Computed values

baddeleyite-type TiO$_{2}$ | r2SCAN+rVV10 | mean atomic volume: 9.6 Å^3/atom; vs experiment: volume = 8.68 Å³/atom (diffraction)
tetragonal SrHg$_{2}$In$_{2}$ in I4/mmm, #139 | PET-OMAD-S (machine-learned potential) | mean atomic volume: 26.5 Å^3/atom
orthorhombic La$_{6}$Tl$_{3}$In in Pmm2, #25 | vdW-DF-cx | mean atomic volume: 31.8 Å^3/atom
HfTiNbGa in Cmm2 | PBEsol | mean atomic volume: 17.4 Å^3/atom